With PBE, we obtain for NaY3S3TeSe in P-6 (remark: doubtful: it includes the strain energy of another functional's geometry) an enthalpy of formation of -1.4 eV atom⁻¹.

Calculations on Pb5HgSTe5 in Cm with PET-OMat-S (machine-learned potential) yield an enthalpy of formation of -0.3 eV atom⁻¹.

With LDA, we obtain for Hf2Zr5N7 in R-3m (remark: doubtful: it includes the strain energy of another functional's geometry) an enthalpy of formation of -2.4 eV atom⁻¹.

Calculations on MoSiC2 in P-4m2 with LAK yield an enthalpy of formation of 0.4 eV atom⁻¹.

Calculations on SnWO5 in I4mm with PBE yield an enthalpy of formation of -1.7 eV atom⁻¹.

Calculations on ScYN2 in C2/m with PET-OMat-S (machine-learned potential) yield an enthalpy of formation of -1.8 eV atom⁻¹.

Calculations on LiNbO3 in Pnma with r2SCAN (remark: doubtful: it includes the strain energy of another functional's geometry) yield an enthalpy of formation of -2.7 eV atom⁻¹. In experiments on LiNbO3 (rhombohedral, R3c), the formation enthalpy is -1342 kJ/mol (powder, 298 K, oxide melt solution calorimetry with thermochemical cycle).

With PET-OMAD-S (machine-learned potential), we obtain for CSi9 in R3m an enthalpy of formation of 0.2 eV atom⁻¹.